## CrP in #194, at the lattice parameters of CrAs
DFT (LDA) results
remark: doubtful
mean Fermi speed: 3.642 10⁵ m/s

## TaNbP2 in #187, ε_biax = +1.5% in the (0001) plane
revPBE results
mean Fermi speed: 3.658 10⁵ m/s

## Ni in Im-3m
DFT-PBE results
mean Fermi speed: 2.681 10⁵ m/s
spin polarization around the Fermi energy: -68.69 %
largest on-site spin moment: 0.577 Bohr magnetons
total energy with respect to the face-centered cubic phase: 93.86 meV per atom
experiment: Ni (Fm-3m): ordered moment = 0.62 μB (for Ni, neutron scattering)

## PbSiPAs in #160
rev-vdW-DF2 results
mean Fermi speed: 10.04 10⁵ m/s

## IrAu in Pm-3m
rSCAN results
remark: doubtful
mean Fermi speed: 4.622 10⁵ m/s

## 4H hexagonal Ag, +3% shear deformation between [0001] and [11-20]
DFT-PBE results
mean Fermi speed: 13.21 10⁵ m/s
strain energy: 0.900 meV per atom
shear stress τ: 0.546 GPa

## GaPb3 in #225
DFT-PBE results
remark: doubtful
mean Fermi speed: 9.445 10⁵ m/s

## AuCuSbBi in #156
DFT-PBE results
remark: doubtful
mean Fermi speed: 8.129 10⁵ m/s

## MgPb in #51
DFT-PBEsol results
mean Fermi speed: 11.40 10⁵ m/s

## Mg2TlAl in F-43m
rSCAN results
remark: doubtful
mean Fermi speed: 8.977 10⁵ m/s

## EuH2 in #225
PBE+SOC results
mean Fermi speed: 1.150 10⁵ m/s
largest on-site spin moment: 6.571 Bohr magnetons

## L12 PdPt3
DFT-PBEsol results
remark: doubtful
mean Fermi speed: 2.917 10⁵ m/s